Computed values

Formula; Symmetry; System; observed; Method; Remark; Result
LaCuOTe; P4/nmm; (100) facet, 4.1-Å-thick slab; -; SevenNet-l3i5 (machine-learned potential); -; γ_surf 0.41 J m⁻²
Ti7PtSi8; Pm; Ga incorporated on the Si sublattice (site 1 of 8), substituted fraction x = 1/16; -; PET-OMAD-S (machine-learned potential); -; substitution energy 0.35 eV
rutile TiO2; P42/mnm; -; volume 10.41 Å³/atom (diffraction); r2SCAN; -; volume per atom 10.4 Å³/atom
WVO4; Cmmm; (100) facet, 13.2-Å-thick slab; -; r2SCAN; not the ground state; vacuum work function 4.72 eV